| Formula | Symmetry | Case | Method | Calculated bandgap [eV] | expt. |
|---|---|---|---|---|---|
| trigonal Ge3Si2C | No. 156 | biaxially strained by -1.5% in the (0001) plane | revPBE | 0.00 | - |
| monoclinic cadmium zinc oxide CdZn5O6 | No. 8 | biaxially strained by +2.4% in the (100) plane | DFT-PBE | 0.37 | - |
| monoclinic NaMgBO3 | No. 15 | - | PBE0@PBE | 6.38 | - |
| tetragonal La-Ni-Al compound La2NiAl8 | No. 123 | - | DFT-PBE | 0.00 | - |
| trigonal cadmium zinc sulfide CdZn3S4 | No. 156 | - | DFT-HSE06 | 2.82 | Cd0.25Zn0.75S (alloy, P63mc): band gap 3.2 eV (film, optical absorption) |
| monoclinic hafnium platinum sulfide HfPtS4 | No. 10 | under uniaxial strain of -1.5% in the [001] direction | HSE06@PBE | 1.23 | - |
| orthorhombic calcium tin oxide CaSnO3 | No. 38 | - | PBE0@PBE | 4.21 | CaSnO3 (orthorhombic perovskite): band gap 4.4 eV |
| monoclinic iron niobium telluride FeNbTe3 | No. 11 | in the ferromagnetic phase | r²SCAN+rVV10 | 0.00 | - |